Formula  Space group  Case  Theory  Remark  Result  experiment
Ni$_3$Fe$_8$Si$_5$  Pm$\bar{3}$m  -  PBE  -  largest spin moment on one atom 0.710 μB  -
HgVLu  Fmm2  -1% biaxial strain in the (010) plane  PBE  -  largest spin moment on one atom 2.547 μB  -
Cr2F5  C2/c  spins ferromagnetic  LDA  -  largest spin moment on one atom 3.297 μB  Cr2F5 (C2/c): ordered moment 2.66 μB (for Cr, 2 K, neutron powder diffraction)
copper selenate  Cmcm  -  PBE  -  largest spin moment on one atom 0.636 μB  CuSeO4 (Pnma): ordered moment 0.9 μB (for Cu, 7.2 K)
SnCoCuAg  F$\bar{4}$3m  at 7.5 GPa  r2SCAN  doubtful  largest spin moment on one atom 1.541 μB  -
Na2Mn2Ge2O7  P-31m  -  r2SCAN  -  largest spin moment on one atom 4.530 μB  -
Ti$_3$NbO$_8$  C2/m  -  revPBE  -  largest spin moment on one atom 0.004 μB  -
Na3GdBr6  R3  +1.5% uniaxial strain along [0001]  PBE  -  largest spin moment on one atom 6.765 μB; energy relative to the unstrained cell 0.359 meV/atom; uniaxial stress, positive in tension 0.260 GPa  -
Co$_3$MnLi$_4$O$_8$  R$\bar{3}$m  -3% biaxial strain in the (0001) plane  PBEsol  -  largest spin moment on one atom 2.100 μB  -
α-sodium manganese dioxide  C2/m  -  PBE  -  largest spin moment on one atom 3.515 μB  ordered moment 2.92 μB (for Mn, neutron powder diffraction)
FeNiO3  R-3  +2% biaxial strain in the (10-10) plane  PBE  -  largest spin moment on one atom 2.874 μB; mean in-plane stress, positive in tension 2.179 GPa  -
K2NiF4-type potassium tetrafluoromanganate(II)  -  +0.5% biaxial strain in the (001) plane  PBEsol  -  largest spin moment on one atom 4.068 μB; energy relative to the unstrained cell 0.200 meV/atom; mean in-plane stress, positive in tension 0.387 GPa  unstrained K2MnF4 (K2NiF4 type, I4/mmm): ordered moment 4.54 μB (single crystal, for Mn, 4.2 K, neutron scattering)
Li4Ni3TeO8  R-3m  -  PBE+U  -  largest spin moment on one atom 1.760 μB  -
Cd2MnV2O8  Cmce  -  r2SCAN  -  largest spin moment on one atom 4.500 μB  -
MnCdGeO$_4$  Imma  -  PBEsol  -  largest spin moment on one atom 3.848 μB  -
rubidium tetrafluoromanganate(II)  I4/mmm  -  PBEsol  -  largest spin moment on one atom 4.094 μB  -
karelianite (vanadium sesquioxide)  -  +4.5% shear strain between [11-20] and [1-100]  PBEsol  -  largest spin moment on one atom 1.014 μB; energy relative to the unstrained cell 6.026 meV/atom; shear stress 4.502 GPa  unstrained V2O3 (R-3c): ordered moment 1.2 μB (for V)
CrInO$_3$  Pnma  -  r2SCAN  not the ground state  largest spin moment on one atom 2.406 μB  ordered moment 2.5 μB (for Cr, at 1.5 K, by neutron diffraction, on a polycrystal)
LuVCd  Fmm2  -  SCAN  -  largest spin moment on one atom 2.708 μB  -
Sc4Mn4Si7  Fmmm  -  PBE  -  largest spin moment on one atom 1.480 μB  -
CoMgO$_3$  R$\bar{3}$  -  AM05  -  largest spin moment on one atom 0.724 μB  -
chromium tantalate  Cmmm  -2% biaxial strain in the (001) plane  PBE  -  largest spin moment on one atom 2.776 μB; energy relative to the unstrained cell 11.41 meV/atom; mean in-plane stress, positive in tension -8.144 GPa  -
nickel phosphorus trisulfide  C2/m  -  PBE+D3(BJ)  -  largest spin moment on one atom 1.079 μB  ordered moment 1.05 μB (monoclinic layered honeycomb, for Ni, quoted from earlier experiment)
Rb2Co3ZrF12  R-3m  -  r2SCAN  -  largest spin moment on one atom 2.760 μB  -
vanadium monoselenide  Cmcm  -  PBEsol  -  largest spin moment on one atom 2.001 μB  -
VIr$_3$O$_6$  R3  -  PBEsol  -  largest spin moment on one atom 1.472 μB  -
VMoO5  P4/n  +2.4% biaxial strain in the (001) plane, other dimensions held  HSE06  -  largest spin moment on one atom 1.009 μB  unstrained VMoO5 (P4/n): ordered moment 0.41 μB (for V, 2 K, neutron powder diffraction)
RuTi$_2$Sr$_3$O$_9$  P4/mmm  -  HSE06  doubtful: the run may have ended in a false, metastable or unconverged electronic or spin state  largest spin moment on one atom 0.094 μB  -
MnCdSeTe  Cm  -1.5% biaxial strain in the (001) plane  PBEsol  -  largest spin moment on one atom 4.301 μB; energy relative to the unstrained cell 2.829 meV/atom; mean in-plane stress, positive in tension -1.013 GPa  -
GaFe$_2$InO$_6$  P$\bar{3}$m1  -  PBE  -  largest spin moment on one atom 3.564 μB  -
MnCaN$_2$  P6$_3$/mmc  spins alternating (0001) planes  LDA  -  largest spin moment on one atom 2.639 μB  -
Cu2NiTe3  P-6m2  -  PBE  -  largest spin moment on one atom 0.126 μB  -